Calculations on Sn$_{3}$PtS$_{8}$ [P$\bar{3}$m1] with HSE06+D3(BJ) yield a computed band gap of 1.62 eV.

Calculations on β-quartz SiO$_{2}$ (uniaxial [0001] strain of -0.8%) with PET-OMat-S+D3(BJ) (machine-learned potential) yield a volume of 13.8 Å³/atom. In experiments on unstrained SiO2 (P6222), the volume is 13.23 Å³/atom (diffraction).